DFT (PBE) predicts that Cs3ScV2O8 [P-3m1] (remark: doubtful) has a hole mass (harmonic mean over directions) of 3.229 m_e. PBE+D3 predicts that arsenic-site sulfur in Si3As4 [P-43m] (1-in-16 replacement) (remark: doubtful: it includes the strain energy of another functional's geometry) has a substitution energy of -0.03 eV. r2SCAN meta-GGA gives Sn substituting for Ga in Ga3Al3As3SbP2 [P31m] (1 in 9) a lattice constant a of 7.012 Å, a lattice constant c of 6.604 Å, a mean distance from the doped site to its 4 nearest neighbours of 2.660 Å and a change in volume per atom of 1.799 %. PET-OMAD-S (machine-learned potential) predicts that zinc-blende CuCl [F-43m] has a volume of 18.5 Å³ per atom. Measurements on it find a volume of 19.90 Å³/atom (diffraction).